DFT results

At the r²SCAN level, SrTiO3 (P4mm) shows a volume of 11.9 Å³/atom. In experiments on SrTiO3 (Pm-3m), the volume is 11.85 Å³/atom (diffraction). At the r²SCAN level, Hf3ZrO8 (P-42m) shows a volume of 11.0 Å³/atom. According to PET-OMAD-S (machine-learned potential), Ti2ZrMoSi4 (Pm) (-3% uniaxial strain along [001]) has a volume of 14.8 Å³/atom. At the r²SCAN level, TiN shows a volume of 9.5 Å³/atom. As measured, TiN (Fm-3m) has a volume of 9.51 Å³/atom (diffraction). At the GGA-PBEsol level, SnZnSi2O6 (C2/c) shows a volume of 13.4 Å³/atom. At the AM05 level, Ag2AuSn (Fm-3m) shows a volume of 18.4 Å³/atom. According to SevenNet-0 (machine-learned potential), hcp Co (P63/mmc) has a volume of 10.8 Å³/atom. In experiments on Co (P63/mmc), the volume is 11.07 Å³/atom (diffraction). According to PET-OMat-S (machine-learned potential), WRu6 (I4/mmm) has a volume of 14.2 Å³/atom. At the WC level, L21 Ni2MnSn shows a volume of 13.3 Å³/atom. Experimentally, it has a volume of 13.85 Å³/atom (diffraction). According to GGA-PBEsol, ordered Mg0.75Cd0.25F2 (Pmmm) has a volume of 12.1 Å³/atom. According to EAM (force field), TaW (Cmmm) (-3% uniaxial strain along [010]) has a volume of 16.6 Å³/atom. According to r²SCAN+rVV10, ordered InP0.5As0.25Sb0.25 (Pmm2) (+2.25% uniaxial strain along [010]) has a volume of 28.5 Å³/atom.